formula, symmetry, case, functional, remark, result, experiment
scandium indium oxide (ScInO3), R-3c, -, PBEsol, -, computed band-gap energy 1.92 eV, -
TiHfCN, P4/mmm, "+2% biaxial strain in the (001) plane, other dimensions held", PET-MAD-S 1.6 (machine-learned potential), -, ΔE vs. the undeformed cell 16.06 meV/atom; half-trace of the in-plane stress tensor (compression negative) 11.06 GPa, -
intermetallic NiAg4, C2/m, -, SevenNet-0 (machine-learned potential), -, mean atomic volume 16.5 Å3/atom, -
HfPtSe4, P2/m, -, PBEsol, doubtful: the gap is so narrow that the bands may be crossed or inverted, computed band-gap energy 0.03 eV, -
hafnium tin oxide (Hf3SnO8), Amm2, -, LDA, -, mean atomic volume 10.7 Å3/atom, -
Ba3F2Mn2O5, I4/mmm, -, r2SCAN, -, net spin moment 0.67 μB/atom, -
As4S4TeSe, Imm2, -3% uniaxial strain along [100], r2SCAN+D3(BJ), -, "ΔE vs. the undeformed cell 6.715 meV/atom; σ (uniaxial, tension positive) -2.572 GPa", -
lutetium nickel silicide (LuNi2Si2), I4/mmm, with the lattice vectors of ScNi2Si2, WC, -, mean density of states in a window of roughly ±0.2 eV centred on E_F 0.645 states/eV per atom, -
K3SbTe4, R3c, -, PW91, -, average electron effective mass 0.45 m_0, -
Pt2NiAg2Cu7, Pmmm, at 16 GPa, MACE-MPA-0 (machine-learned potential), -, mean atomic volume 12.4 Å3/atom, -
Ge3SiSn2, P3m1, "(0001) in-plane biaxial strain of +1.5%, no out-of-plane cell relaxation", PBEsol, -, ΔE vs. the undeformed cell 4.859 meV/atom; half-trace of the in-plane stress tensor (compression negative) 2.097 GPa, -
W7Mo, P-4m2, -2% uniaxial strain along [110], PET-MAD-S 1.6 (machine-learned potential), -, "ΔE vs. the undeformed cell 6.117 meV/atom; σ (uniaxial, tension positive) -6.107 GPa", -
KLiTe, P4/nmm, +1.5% biaxial strain in the (001) plane, rev-vdW-DF2, -, average electron effective mass 0.21 m_0, -
chromium iron bromide (CrFeBr6), -, two-dimensional structure, revPBE, not the ground state, net spin moment 1.00 μB/atom, -
Cd2SeTe, P3m1, "+2.4% biaxial strain in the (0001) plane, other dimensions held", PBE, -, mean nearest-neighbour (NN) spacing 2.772 Å; shortest Te–neighbor distance in the first coordination shell 2.868 Å; longest Te–neighbour distance in the first coordination sphere 2.900 Å, -
cadmium mercury zinc telluride (CdHgZn3Te5), Cm, "Cm configuration, 67% heteroatomic pairs", PBE, -, E_f -0.52 eV atom⁻¹, -
MoSSe, P-6m2, -, HSE06@PBE, -, computed band-gap energy 1.18 eV, "MoSSe (P3m1): optical gap 1.68 eV (film, 1 layer, photoluminescence)"
zirconium niobium tungsten nitride (Zr3Nb2WN6), Cmmm, -, PBE, -, mean density of states in a window of roughly ±0.4 eV centred on E_F 0.456 states/eV per atom, -
intermetallic Fe3PtPd4Ni4, Pmm2, "[100], [010] shear strain component = +0.75%", AM05, -, mean density of states in a window of roughly ±0.4 eV centred on E_F 0.963 states/eV per atom; near-E_F spin polarization -57.85 %; largest on-site spin moment 3.278 μB, -
CaINNa2, P4/mmm, uniaxial strain ε = -3% along [100], PBE0+D4, -, computed minimum direct band gap 1.689 eV, -
S2Se2SnTa, P3m1, "(0001) in-plane biaxial strain of -2.4%, no out-of-plane cell relaxation", PBE+D3(BJ), doubtful, ΔE vs. the undeformed cell 14.07 meV/atom, -
Ga2AlN3, R3, -, HSE03, -, computed minimum direct band gap 3.465 eV, "Ga2AlN3 (alloy, P63mc): band gap 4.09 eV (film, photoluminescence peak)"
In3Sn2, Fmmm, +2.4% biaxial strain in the (001) plane, SevenNet-0 (machine-learned potential), doubtful: it relaxed to a cell whose proportions differ from the given one's by over 8%, ΔE vs. the undeformed cell 1.388 meV/atom; half-trace of the in-plane stress tensor (compression negative) 0.305 GPa, -
wurtzite GeSi, P63mc, uniaxial strain ε = +2.4% along [11-20], PET-OMAD-S (machine-learned potential), without LO-TO splitting, highest phonon wavenumber at q = 0 (without LO–TO splitting) 395 1/cm, "Si0.5Ge0.5 (diamond-type random alloy, Fd-3m): highest zone-centre phonon 490 cm⁻¹ (film, 300 K, Raman scattering)"
intermetallic DyNiGa, Pnma, -, PBE, -, unit-cell parameter a 6.843 Å; lattice parameter b 4.279 Å; c-axis lattice parameter 7.346 Å, -
magnesium lead oxide (MgPbO3), R3c, -, PBEsol, -, mean atomic volume 12.1 Å3/atom, -
WMo3S8, Pmm2, +1.2% biaxial strain in the (010) plane, HSE06@PBE, -, computed band-gap energy 1.23 eV, -
F8GePb2Sn, P4mm, -, mBJ, -, average electron effective mass 0.75 m_0, -
yttrium lutetium zirconium oxide (YLuZr2O7), Imma, -, PBEsol, -, mean atomic volume 12.7 Å3/atom, -
TaV3O8, Cmmm, +1.6% biaxial strain in the (100) plane, PBEsol, -, longest Ta–neighbour distance in the first coordination sphere 2.001 Å; (100) out-of-plane strain -0.583 %, -
MoAs2, I4/mmm, -, rev-vdW-DF2, -, E_f 0.07 eV atom⁻¹, -
lithium strontium aluminum telluride (Li3SrAlTe4), P-43m, -, PBE, without LO-TO splitting, highest phonon wavenumber at q = 0 (without LO–TO splitting) 363 1/cm, -